phosphorus(III) iodide (space group R-3, No. 148), P = 4 GPa by r²SCAN+D3(BJ) (remark: doubtful) => average nearest-neighbor distance 2.555 Å, shortest I–X distance (X in the first shell) 2.555 Å, longest I bond length in the first coordination shell 2.555 Å
4H-germanium, -2% (0001) biaxial strain by Tersoff (force field) => strain energy per atom 10.81 meV per atom, average in-plane normal stress (+ tensile, − compressive) -3.945 GPa
Ti5MoC6 (space group C2/m) by GFN1-xTB (tight binding) => mean atomic volume 9.8 Å3/atom
Nb2TiVS8 (space group Cm, No. 8) by DFT (PBEsol) => mean atomic volume 20.7 Å3/atom
copper monobromide (space group I41/amd, No. 141) by PBE+D3(BJ) (remark: without LO-TO splitting) => highest-frequency Γ mode without LO–TO splitting 316 1/cm; vs measured: CuBr (F-43m): highest zone-centre phonon 135 cm⁻¹ (77 K, inelastic neutron scattering)
ordered Ga0.5Al0.5As (space group R3m, No. 160), -2.4% (0001) biaxial strain by r²SCAN+D4 => calculated minimum direct band gap 1.635 eV
ordered Si2.5Ge0.5C2 (space group Imm2, No. 44) by SCAN (remark: doubtful: it includes the strain energy of another functional's geometry) => formation energy per atom -0.02 eV atom⁻¹
SnO2 (space group P6222), at 4 GPa by DFT (PBE) => mean atomic volume 21.2 Å3/atom; vs measured: SnO2 (P42/mnm) at ambient pressure: volume 11.92 Å³/atom (diffraction)
Fe3Co3Zn2C2 (space group P4mm, No. 99), -2% (001) biaxial strain by DFT (PBEsol) => calculated band gap 0.00 eV
Mg3Cd4SeTe6 (space group Cm, No. 8), -1% (001) biaxial strain by DFT (PBEsol) => cell length a 14.84 Å, b-axis length 4.485 Å, unit-cell parameter c 13.71 Å, D_calc 5.007 g/cm³, average nearest-neighbor distance 2.728 Å, shortest Cd–X distance (X in the first shell) 2.637 Å
Ca2CoPd2As4 (space group I4/mmm, No. 139) by DFT (PBE) => net magnetic moment μ 0.00 μB/atom
Pt2Si (space group I4/mmm), +3.6% biaxial strain in the (110) plane by MACE-MPA-0 (machine-learned potential) (remark: doubtful) => mean atomic volume 16.2 Å3/atom; vs measured: unstrained Pt2Si (I4/mmm): volume 15.49 Å³/atom (diffraction)